Benchmark for CdIn2S4 (Fd-3m)

C11
- calculated, DFT (r2SCAN): 89.9 GPa
- calculated, PET-OMat-S (machine-learned potential): 78.03 GPa
- calculated, DFT-PBEsol: 88.49 GPa
- experiment: 121.5 GPa (spinel, 300 K, Brillouin scattering)

Volume
- calculated, DFT-PBE: 23.87 Å³/atom
- calculated, DFT (LDA): 22.27 Å³/atom
- calculated, HSE06+D3: 22.34 Å³/atom
- calculated, PET-MAD-S 1.6+D3(BJ) (machine-learned potential): 22.83 Å³/atom
- calculated, vdW-DF3-opt2: 23.27 Å³/atom
- calculated, DFT (r2SCAN): 23.24 Å³/atom
- calculated, vdW-DF2: 25.71 Å³/atom
- calculated, HSEsol: 22.51 Å³/atom
- calculated, PBEsol+D3: 22.15 Å³/atom
- calculated, PBE0: 23.12 Å³/atom
- calculated, DFT-PBEsol: 22.81 Å³/atom
- calculated, r2SCANh: 23.05 Å³/atom
- calculated, PET-MAD-S 1.6 (machine-learned potential): 23.17 Å³/atom
- calculated, hybrid DFT (HSE06): 23.16 Å³/atom
- experiment: 22.48 Å³/atom (diffraction)

C44
- calculated, PET-OMat-S (machine-learned potential): 33.75 GPa
- calculated, DFT (r2SCAN): 38.7 GPa
- calculated, DFT-PBEsol: 36.33 GPa
- experiment: 25.7 GPa (spinel, 300 K, Brillouin scattering)